1. O3PdTe in P21/m, -1% (001) biaxial strain: N12 median energy of optical transitions 4.402 eV
2. AgBC4N4 in P-43m, -0.8% uniaxial strain along [001]: DD-r2SCANH calculated bandgap energy 8.50 eV
3. CuSe in C2/m: HSE06 (remark: doubtful: it includes the strain energy of another functional's geometry) formation enthalpy -0.12 eV atom⁻¹; vs experiment: CuSe (P63/mmc): formation enthalpy -39.6 kJ/mol (at 298 K, by calorimetry)
4. Se3Zr in Cmcm, 4 GPa: r2SCAN+D3(BJ) volume per atom 22.4 Å3/atom; vs experiment: Se3Zr (P21/m) at ambient pressure: volume 23.74 Å³/atom (diffraction)
5. BaIn2O4 in R-3m, +1.8% shear strain between [1-100] and [11-20]: PET-OMAD-S+D3(BJ) (machine-learned potential) strain energy 0.249 meV/atom, shear stress 0.270 GPa
6. Ga2Nb3Ru3 in R3m: HSE06 volume per atom 15.1 Å3/atom
7. In2Ni5 in Cccm: PBEsol density of states within about 0.4 eV of the Fermi energy 1.018 states/eV per atom, GH 61.89 GPa, VRH Young's modulus 164.8 GPa, VRH Poisson's ratio 0.331, vL (polycrystal) 5.094 km/s, transverse elastic wave velocity in the polycrystal 2.558 km/s
8. Co8Mn4Pb3Sn in Pm-3m, [001] axis strained uniaxially by -1.6%: PBEsol+DMFT calculated bandgap energy 0.00 eV
9. Bi2Li2O2SSe in P4mm: SevenNet-l3i5+D3(BJ) (machine-learned potential) incompressibility 73 GPa
10. Fe7Co2 in P-3m1, +0.5% biaxial strain in the (0001) plane: PET-OMat-S (machine-learned potential) strain energy 0.630 meV/atom, mean biaxial stress (tension positive) 1.785 GPa
11. Ge2HfNb3Si2 in Pm: r2SCAN density of states within about 0.2 eV of the Fermi energy 0.516 states/eV per atom
12. AgAlO2 in P63/mmc, +1.2% (11-20) biaxial strain: PBEsol median energy of optical transitions 4.690 eV, strain energy 3.852 meV/atom, mean biaxial stress (tension positive) 4.890 GPa